Relaxed structures from a DFT study of interstitial C in TeO2 (P41212)

They can include metastable forms and reference structures, such as a clean host or a free molecule. Learned potentials proposed many of the starting structures, and made any amorphous part.

A periodic cell (1 C, 32 O and 16 Te atoms, charge +3, net moment 1 μB), relaxed in HSE06 with forces of up to 0.35 eV/Å left:
49
Lattice="-9.6885 0 0 0 -9.6885 0 -4.8443 -4.8443 7.7035" pbc="T T T"
O -7.86 -6.109 0.354
O -7.98 -1.21 0.502
O -3.151 -1.187 0.468
O -3.504 -6.474 0.784
O -9.027 -8.504 1.291
O -4.053 -8.541 1.433
O -8.986 -3.635 1.403
O -4.262 -3.598 1.472
C -3.963 -7.244 1.676
Te -10.624 -7.052 1.883
Te -7.342 -7.095 1.851
Te -7.436 -2.28 1.966
Te -2.669 -2.239 1.958
O -11.026 -10.402 2.503
O -6.259 -10.346 2.489
O -6.554 -5.416 2.582
O -4.296 -6.913 2.848
O -8.933 -6.681 2.898
O -11.19 -5.482 2.943
O -3.811 -11.403 3.335
O -8.631 -11.565 3.374
Te -5.062 -9.822 3.828
Te -5.173 -4.968 3.809
Te -9.827 -9.947 3.863
Te -9.9 -4.665 4.079
O -6.701 -8.493 4.343
O -11.213 -8.299 4.318
O -6.494 -3.569 4.376
O -11.338 -3.439 4.422
O -5.573 -6.093 5.23
O -5.546 -10.855 5.328
O -10.437 -10.807 5.404
O -10.291 -5.813 5.515
Te -11.921 -7.342 5.725
Te -7.053 -12.198 5.84
Te -7.141 -7.446 5.808
Te -12.007 -12.156 5.933
O -13.098 -8.918 6.249
O -13.192 -4.193 6.236
O -8.43 -4.105 6.247
O -8.27 -9.063 6.49
O -5.881 -7.906 7.138
O -10.748 -7.809 7.148
O -5.933 -12.866 7.157
O -10.848 -12.801 7.258
Te -14.329 -9.422 7.587
Te -14.337 -4.846 7.56
Te -9.548 -4.784 7.573
Te -9.674 -9.387 7.674

A periodic cell (1 C, 32 O and 16 Te atoms, charge +4), relaxed in r2SCAN with forces of up to 0.71 eV/Å left:
49
Lattice="-9.6885 0 0 0 -9.6885 0 -4.8443 -4.8443 7.7035" pbc="T T T"
O -8.008 -5.933 0.496
O -3.183 -1.255 0.524
O -7.963 -1.171 0.475
C -4.418 -7.386 0.565
O -3.661 -6.381 0.763
O -4.048 -8.519 1.183
O -9.092 -8.39 1.424
O -4.161 -3.59 1.427
O -9.074 -3.543 1.438
Te -7.512 -7.081 1.903
Te -2.501 -2.435 1.88
Te -7.44 -2.313 1.863
O -10.971 -10.416 2.323
O -6.058 -10.415 2.387
O -6.138 -5.541 2.395
Te -2.225 -7.268 2.522
O -11.011 -5.566 2.656
O -8.531 -11.456 3.357
O -8.588 -6.575 3.386
O -3.484 -11.607 3.515
O -3.746 -6.768 3.488
Te -9.746 -9.928 3.671
Te -5.041 -5.028 3.818
Te -5.158 -9.727 3.871
Te -9.708 -4.917 3.963
O -6.694 -8.59 4.325
O -11.415 -8.153 4.287
O -6.572 -3.679 4.317
O -11.358 -3.632 4.339
O -10.595 -10.81 5.109
O -5.6 -6.141 5.237
Te -12.238 -12.012 5.307
O -5.55 -10.944 5.263
O -10.342 -5.949 5.42
Te -7.088 -12.253 5.731
Te -7.153 -7.39 5.768
Te -12.141 -7.2 5.852
O -8.417 -4.351 6.213
O -8.434 -9.046 6.342
O -13.21 -8.89 6.276
O -13.208 -4.04 6.266
O -6.007 -12.73 7.186
O -6.029 -7.91 7.175
O -10.855 -7.723 7.18
O -10.264 -12.286 7.52
Te -9.535 -5.074 7.523
Te -14.418 -14.28 7.611
Te -9.755 -9.348 7.626
Te -14.37 -9.493 7.685

A periodic cell (32 O and 16 Te atoms), relaxed in DD-RSH-CAM with forces of up to 0.16 eV/Å left:
48
Lattice="-9.6885 0 0 0 -9.6885 0 -4.8443 -4.8443 7.7035" pbc="T T T"
Te -9.512 -9.481 0.017
Te -4.676 -9.474 0.013
Te -9.521 -4.63 0.015
Te -4.675 -4.62 0.016
O -3.133 -5.919 0.549
O -7.981 -5.924 0.554
O -7.968 -1.082 0.553
O -3.143 -1.067 0.573
O -8.992 -8.35 1.383
O -4.16 -8.329 1.372
O -9.001 -3.497 1.383
O -4.15 -3.494 1.386
Te -2.615 -7.054 1.913
Te -7.454 -7.049 1.923
Te -7.452 -2.215 1.926
Te -2.604 -2.2 1.935
O -10.973 -10.35 2.468
O -6.107 -10.377 2.47
O -10.972 -5.511 2.458
O -6.134 -5.508 2.466
O -8.547 -11.379 3.313
O -8.551 -6.539 3.317
O -3.712 -6.54 3.309
O -3.687 -11.388 3.351
Te -5.025 -9.858 3.872
Te -9.879 -9.847 3.871
Te -9.881 -5.004 3.86
Te -5.031 -5.009 3.86
O -11.439 -8.578 4.421
O -6.593 -8.566 4.403
O -11.451 -3.726 4.396
O -6.586 -3.718 4.409
O -10.385 -11 5.217
O -5.537 -10.982 5.241
O -10.389 -6.148 5.219
O -5.536 -6.148 5.222
Te -11.952 -12.28 5.767
Te -7.101 -12.284 5.782
Te -11.946 -7.43 5.779
Te -7.096 -7.432 5.771
O -13.264 -8.949 6.329
O -8.429 -8.947 6.32
O -13.27 -4.111 6.319
O -8.416 -4.118 6.323
O -10.852 -12.801 7.159
O -6.007 -12.797 7.179
O -10.847 -7.935 7.178
O -6.004 -7.949 7.17

A periodic cell (1 C, 32 O and 16 Te atoms, charge +3, net moment 1 μB), relaxed in DD-RSH-CAM with forces of up to 0.16 eV/Å left:
49
Lattice="-9.6885 0 0 0 -9.6885 0 -4.8443 -4.8443 7.7035" pbc="T T T"
O -7.857 -6.096 0.376
O -7.976 -1.163 0.538
O -3.16 -1.141 0.523
O -3.492 -6.471 0.793
O -9.05 -8.484 1.276
O -4.06 -8.517 1.42
O -8.959 -3.595 1.363
O -4.246 -3.561 1.434
C -3.986 -7.22 1.653
Te -10.612 -7.058 1.878
Te -7.357 -7.064 1.854
Te -7.458 -2.25 1.962
Te -2.683 -2.22 1.969
O -11.055 -10.421 2.549
O -6.277 -10.362 2.522
O -6.611 -5.422 2.621
O -4.381 -6.895 2.792
O -8.95 -6.683 2.865
O -11.17 -5.492 2.922
O -8.652 -11.554 3.342
O -3.84 -11.398 3.312
Te -5.088 -9.852 3.843
Te -5.215 -4.986 3.803
Te -9.831 -9.968 3.86
Te -9.928 -4.693 4.085
O -6.681 -8.526 4.377
O -11.195 -8.327 4.354
O -6.502 -3.615 4.409
O -11.346 -3.487 4.455
O -5.573 -6.125 5.192
O -5.566 -10.901 5.304
O -10.424 -10.852 5.37
O -10.293 -5.857 5.474
Te -11.892 -7.34 5.717
Te -7.038 -12.229 5.842
Te -7.106 -7.463 5.805
Te -11.972 -12.177 5.939
O -13.076 -8.893 6.274
O -13.165 -4.167 6.275
O -8.42 -4.112 6.28
O -8.27 -9.024 6.491
O -5.921 -12.885 7.138
O -5.858 -7.925 7.11
O -10.738 -7.811 7.128
O -10.816 -12.796 7.244
Te -9.516 -14.443 7.609
Te -14.298 -9.395 7.581
Te -14.308 -4.823 7.566
Te -9.656 -9.342 7.662
